DFT results

formula & symmetry & theory & calculated electronic band gap [eV] & measured \\
\hline
SrIn₂P₂ & P6₃/mmc, hexagonal & HSE06 & 1.02 & - \\
BaSi₂O₅ (barium disilicate) & Pnma, orthorhombic & HSE06 & 6.60 & - \\
monoclinic nickel diphosphide & - & r²SCAN+rVV10 & 0.44 & band gap 0.73 eV (optical absorption edge at room temperature) \\
KAlTi3O8 & Cm & HSE06 & 4.27 & - \\
LiTlTi4(PO4)6 & R-3 & HSE06 & 3.83 & - \\
MgZnTeSe & P3m1, trigonal & DD-RSH-CAM with spin-orbit coupling & 2.81 & - \\
Ag₅SbS₄ & Cmc2₁, orthorhombic & DD-r²SCANH with spin-orbit coupling & 1.65 & band gap 1.62 eV (stephanite, powder, diffuse reflectance spectroscopy) \\
GeSb₄Se₇ & P3̄m1, trigonal & HSE06 & 0.38 & - \\
Be2SnSiAs4 & I-4 & HSE06 & 1.31 & - \\
Mg₇Al₈SnO₈N₈ & P1, triclinic & HSE06 & 3.59 & - \\
NbZnAl2 & P4/mmm & r2SCAN & 0.00 & - \\
Sr₃CuGa₂ & C2/c, monoclinic & r2SCAN & 0.00 & - \\
CaAlO(BO₃) & Ccc2, orthorhombic & r²SCAN+rVV10 & 5.35 & - \\
Co₁₇Ge₇O₃₂ & P4̄3m, cubic & HSE06 & 1.71 & - \\
Ba₂Zr₇O₁₆ & R3̄, rhombohedral & DD-r²SCANH with spin-orbit coupling & 6.21 & - \\
Ti₆Mn₅Al & Immm, orthorhombic & r2SCAN & 0.00 & - \\
PbY₂Te₄ & P2/m, monoclinic & r²SCANh & 1.92 & - \\
Zr₃AlC₂ & P3̄m1, trigonal & r²SCAN+rVV10 & 0.00 & - \\
LaAs5 & P21/m & r2SCAN & 0.23 & - \\
ZrSeS₂ & P2₁/m, monoclinic & HSE06+D3 & 1.14 & - \\
GdP5 & P21/m & r2SCAN & 0.27 & - \\
MgIrO4 & Cmmm & PBE0 & 1.26 & - \\
RuTeSe & P213 & HSEsol & 1.12 & - \\
CaMg₇Zn₂₄O₃₂ & P1, triclinic & r²SCANh & 2.75 & - \\
MoAl₅ & P6₃22, hexagonal & r2SCAN & 0.00 & - \\
HgCd₂SeS₂ & Cmc2₁, orthorhombic & G0W0 with spin-orbit coupling & 1.47 & - \\
ZnCN₂ (zinc cyanamide) & R3̄m, rhombohedral & HSE06 & 3.43 & ZnCN2 (I-42d): band gap 4.32 eV (indirect gap) \\
Ag₁₂Zn₁₁In₁₂HfSe₃₆ & P1, triclinic & r²SCAN+rVV10 & 0.23 & - \\
AgZnGaS₃ & C222₁, orthorhombic & DD-r²SCANH with spin-orbit coupling & 2.85 & - \\
Rb₃CrNb₄(PO₄)₈ & P1, triclinic & HSE06 & 1.29 & - \\
Na₂CrF₄ & P2₁/c, monoclinic & r²SCANh & 3.09 & - \\
Sr₇CdSn₈F₄₈ & Fm3̄m, cubic & r²SCAN0 & 9.15 & - \\